First-principles data

| crystal | symmetry | case | theory | result | lab value |
|---|---|---|---|---|---|
| Cr$_{3}$V$_{3}$Ge$_{2}$ | R32, rhombohedral | no spin | r2SCAN | shear modulus of elasticity 132 GPa; modulus of elasticity 331 GPa | - |
| M'-fergusonite erbium tantalate | - | - | the study of doping limits (r2SCAN, against HSE06's band edges) | n-type doping limit (E$_{CBM}$ − E$_{F}$) 0.45 eV; lowest Fermi level attainable by p-type doping, referenced to the VBM 1.15 eV | - |
| Y3InO6 | R-3 | - | HSE06 | calculated minimum vertical gap between the valence and conduction bands 5.39 eV; calculated band-gap energy (incl. SOC) 5.21 eV; ρ$_{calc}$ 5.51 g/cm^3; energy relative to competing phases 8 meV atom⁻¹ | Y1.5In0.5O3 (alloy, Ia-3): band gap 4.7 eV (film, UV-vis transmission) |
| TiPb$_{15}$O$_{17}$ | Pmm2, orthorhombic | V$_{Pb}^{0}$, Pb-rich | r2SCAN | energy of formation 4.14 eV | - |
| CuHgInTe3 | C2221 | - | HSE06+D3 | formation energy from the elements -0.28 eV atom⁻¹ | - |
| Li6Ag2Sn | P-3m1 | - | r2SCAN+rVV10 | formation energy from the elements -0.25 eV atom⁻¹ | - |
| NbCu$_{7}$Lu$_{24}$O$_{48}$ | P1, triclinic | - | r2SCAN+U | shear modulus of elasticity 72 GPa; modulus of elasticity 188 GPa | - |
| (1 0 0)-oriented CdBeGe$_{2}$As$_{4}$ surface | I-4, tetragonal | - | RPBE | RPBE ΔE$_{ads}$(*H) 0.37 eV | - |